Simulation summary

Calculations on an Ag2ClBr(010) slab in Fmm2 (11.8 Å film) with MGGAC yield an electron affinity χ of 4.02 eV. With optB88-vdW, we obtain for Sn3AlV12 in Fm-3 a density of states N(E) averaged over approximately EF ± 0.4 eV of 1.322 states/eV per atom. With HSE06 hybrid DFT, we obtain for CuWO4 in P21/c (remark: not the ground state) a cell volume per atom of 11.0 Å^3/atom. Experiment gives CuWO4 (P-1) a volume of 11.02 Å³/atom (diffraction). With r2SCAN meta-GGA, we obtain for an Ag dopant on a Cd site (Ag_Cd) (site 1 of 4) in Zn3Cd4Te7 in R3m (1 in 12) an a-axis length of 4.478 angstrom, a unit cell dimension c of 77.66 angstrom, an average distance from the dopant site to its 4 nearest neighbors of 2.743 angstrom and a relative change in volume per atom of -0.644 %. Calculations on an In2Te(001) slab in C2/m (12.4 Å film) with r2SCAN meta-GGA (remark: doubtful: it includes the strain energy of another functional's geometry) yield a surface energy of -0.09 J m⁻². Calculations on a BiCuSF2(110) slab in Cmcm (14.7 Å film) with AM05 yield an electron affinity χ of 3.32 eV. Calculations on the (110) surface of Ba2SrGa in P4/mmm (8.7 Å film) with r2SCAN meta-GGA yield a surface energy of 0.41 J m⁻². With r2SCAN meta-GGA, we obtain for Cu substituting for Rh in Mg3Rh3In in R-3m (1 in 12) an a-axis length of 8.805 angstrom, a unit cell dimension c of 5.359 angstrom, an average distance from the dopant site to its 8 nearest neighbors of 2.736 angstrom and a relative change in volume per atom of 0.063 %. With DFT (PBEsol), we obtain for a Pt3Rh5(110) slab in P4/mmm (7.7 Å film) (remark: doubtful) a density of states N(E) averaged over approximately EF ± 0.2 eV of 1.613 states/eV per atom. With HSEsol, we obtain for an Au2PdMg8(001) slab in Immm (12.5 Å film) a density of states N(E) averaged over approximately EF ± 0.2 eV of 0.327 states/eV per atom. Calculations on the (110) surface of Mg3La4Sc in P4/mmm (5.5 Å film) with HSE06 hybrid DFT yield a density of states N(E) averaged over approximately EF ± 0.2 eV of 1.219 states/eV per atom. With HSE06 hybrid DFT, we obtain for the (100) surface of Al3AsSb2 in I-4m2 (6.4 Å film) a mean distance to the closest neighbouring atom of 2.559 angstrom, a slab thickness d between the centres of the outermost atoms of 4.850 angstrom and a shortest interatomic distance of 2.453 angstrom. With r2SCAN meta-GGA, we obtain for Zn3MgSrO5 in Cm a density of 5.645 g/cm^3, a mean distance to the closest neighbouring atom of 2.116 angstrom, an a-axis length of 10.07 angstrom, a b lattice parameter of 3.096 angstrom, a unit cell dimension c of 8.114 angstrom and a conventional unit cell angle β of 115.5 degrees. With r2SCAN meta-GGA, we obtain for the neutral Zn vacancy (V_Zn) in Zn2Ir2B in P4/mbm (40-atom cell) a mean outward relaxation of the nearest neighbours around the defect of -0.048 angstrom and a max. displacement of host atoms of 0.265 angstrom. Calculations on Al2SiGeO6 in P31m with HSE06 hybrid DFT yield a density of 3.720 g/cm^3, a mean distance to the closest neighbouring atom of 1.748 angstrom, an a-axis length of 4.764 angstrom, a unit cell dimension c of 5.692 angstrom, a Ge–neighbour distance averaged over the 3 closest atoms of 1.795 angstrom and a Si–neighbour distance averaged over the 3 closest atoms of 1.643 angstrom. Calculations on an In4Ag2Au3(11-20) slab in P3m1 (9.0 Å film) with HSE06 hybrid DFT yield a work function of 4.31 eV. With DFT-LDA, we obtain for an isolated sheet of MoTaS2Te2 in Pm (3 layers) a density of states N(E) averaged over approximately EF ± 0.2 eV of 0.645 states/eV per atom. Calculations on Zn substituting for Al (next to 4 P) in InAl3P3Sb in R3m (1 in 12) with DFT (PBEsol) (remark: doubtful: the moment doesn't fit the electron count, so bands are partly filled on this k-mesh) yield a net spin magnetic moment per cell of 0.548 μ_B and a largest atomic spin magnetic moment of 0.054 μ_B. With r2SCAN meta-GGA, we obtain for a MoWTa(100) slab in Fmm2 (6.4 Å film) a density of states N(E) averaged over approximately EF ± 0.2 eV of 1.260 states/eV per atom. With HSE06 hybrid DFT, we obtain for the (010) surface of Mg2Cd2ZnS5 in Cm (6.0 Å film) an E_vac − E_VBM of 6.70 eV. With HSE06 hybrid DFT, we obtain for the neutral Se vacancy (V_Se) (site 1 of 2) in SnCr4Se8 in R-3m (26-atom cell) a net spin magnetic moment per cell of 22.52 μ_B and a largest atomic spin magnetic moment of 3.103 μ_B. With PBEsol+DMFT, we obtain for the neutral Mg vacancy (V_Mg) (6-fold site) in Ni4Mg3P4 in C2/m (33-atom cell) a largest persistent d-electron local moment in the paramagnet of 0.062 μ_B and a max. d-shell μ_inst of 0.978 μ_B. Calculations on ZnMgO2 in Pmmn with rigid-ion Morse (force field) yield a GH of 106.8 GPa, an E_Hill of 267.3 GPa, a ν (Hill average) of 0.251, a speed of sound (longitudinal, polycrystalline) of 7.685 km/s, a transverse sound velocity vt of the polycrystalline aggregate of 4.432 km/s and a Debye temperature from elastic constants of 697.0 K. Calculations on an AlAuCa(100) slab in P4/nmm (15.0 Å film) with DFT (PBEsol) yield a surface energy of 1.04 J m⁻².